Calculated properties

Formula & Symmetry & Case & Method & Remark & Highest phonon wavenumber at q = 0 (without LO–TO splitting) [cm-1] & measured \\
\hline
HfZrS2Te2 & Cm & +2% biaxial strain in the (100) plane, other dimensions held & rVV10 & without LO-TO splitting & 284 & - \\
h-BN & - & - & rev-vdW-DF2 & doubtful: the differences between the cells may be largely numerical noise or rounding; without LO-TO splitting & 1354 & highest zone-centre phonon 1366 cm⁻¹ (hexagonal, AA' stacking, Raman spectroscopy) \\
TiPtRu2 & P4/mmm & - & DFT-HSE06 & without LO-TO splitting & 213 & - \\
SrRhSn & P4/nmm, #129 & +3% [110] uniaxial strain, lateral dimensions fixed & MACE-MPA-0 (machine-learned potential) & without LO-TO splitting & 157 & - \\
BaPtTlSn2 & Imm2, #44 & - & MACE-MPA-0 (machine-learned potential) & without LO-TO splitting & 161 & - \\
Ba2CaTe3 & P-3m1, #164 & - & DFT (LDA) & without LO-TO splitting & 190 & - \\
Ta2NbWO6 & R3 & - & DFT-r2SCAN & without LO-TO splitting & 598 & - \\
CdO & R3m, #160 & - & N12 & without LO-TO splitting & 458 & CdO (rocksalt, Fm-3m): highest zone-centre phonon 262 cm⁻¹ (infrared measurements) \\